Calculated properties

compound & space group & system & functional & share of the lattice thermal conductivity that is tunnelling between modes at 300 K by the Boltzmann equation in a learned potential [%] & share of the heat-carrying phonons' scattering that is by four-phonon collisions at 300 K by the Boltzmann equation in a learned potential [%] & free path beyond which half of the heat is carried at 300 K by the Boltzmann equation in a learned potential [nm] & lattice thermal conductivity along a at 300 K by the Boltzmann equation in a learned potential [W/(m K)] & lattice thermal conductivity along b at 300 K by the Boltzmann equation in a learned potential [W/(m K)] & lattice thermal conductivity along c at 300 K by the Boltzmann equation in a learned potential [W/(m K)] & experiment \\
\hline
Sr2RuH6 & Fm-3m, cubic & temperature: 300 & Boltzmann equation in PET-MAD, on a structure that the potential relaxed and DFT didn't & 1.40 & 15.0 & 73.3 & 16.77 & 16.77 & 16.77 & - \\
CaWO4 & I41/a & temperature: 300 & Boltzmann equation in PET-MAD, on a structure that the potential relaxed and DFT didn't & 13.83 & 5.4 & 9.0 & 2.88 & 2.88 & 2.46 & thermal conductivity = 4.6 W/(m K) (single crystal) \\
spinel zinc gallium oxide & Fd-3m, cubic & temperature: 300 & Boltzmann equation in PET-MAD, on a structure that the potential relaxed and DFT didn't & 3.77 & 5.8 & 106.8 & 20.56 & 20.56 & 20.56 & thermal conductivity = 22.9 W/(m K) (single crystal, 295 K, 2-omega method), thermal conductivity = 22.1 W/(m K) (single crystal, 295 K, laser flash diffusivity) \\
ScGaO3 & C2/m, monoclinic & temperature: 300 & Boltzmann equation in PET-MAD, on a structure that the potential relaxed and DFT didn't & 1.59 & 4.5 & 51.7 & 13.33 & 28.71 & 16.26 & - \\
zircon scandium orthovanadate & - & temperature: 300, grain: 20 & Boltzmann equation in PET-MAD, on a structure that the potential relaxed and DFT didn't & 18.04 & 11.3 & 3.7 & 3.82 & 3.82 & 4.53 & - \\
CaGaN & P4/nmm, tetragonal & temperature: 300 & Boltzmann equation in PET-MAD, on a structure that the potential relaxed and DFT didn't & 2.95 & 15.5 & 7.0 & 4.28 & 4.28 & 2.59 & - \\
Cu2MgSnS4 & I-42m & temperature: 300, grain: 20 & Boltzmann equation in PET-MAD, on a structure that the potential relaxed and DFT didn't & 3.44 & 19.1 & 113.3 & 4.52 & 4.52 & 4.72 & - \\
Bi2CdSb2O9 & P2/c, monoclinic & temperature: 300 & Boltzmann equation in PET-MAD, on a structure that the potential relaxed and DFT didn't & 25.53 & 9.2 & 9.7 & 1.62 & 1.46 & 1.64 & - \\
Cd4OSe3 & P-43m, cubic & temperature: 300 & Boltzmann equation in PET-MAD, on a structure that the potential relaxed and DFT didn't & 6.18 & 28.5 & 16.7 & 1.99 & 1.99 & 1.99 & - \\
YCuSe2 & R-3m, rhombohedral & temperature: 300, grain: 20 & Boltzmann equation in PET-MAD, on a structure that the potential relaxed and DFT didn't & 8.00 & 30.0 & 14.1 & 1.93 & 1.93 & 2.13 & - \\
Al4Sb3P & I-42m, tetragonal & temperature: 300 & Boltzmann equation in PET-MAD, on a structure that the potential relaxed and DFT didn't & 0.00 & 16.0 & 416.2 & 29.99 & 29.99 & 27.27 & - \\
SrY4GeTe5 & C2/m, monoclinic & temperature: 300 & Boltzmann equation in PET-MAD, on a structure that the potential relaxed and DFT didn't & 6.39 & 13.1 & 15.9 & 2.40 & 4.22 & 2.95 & - \\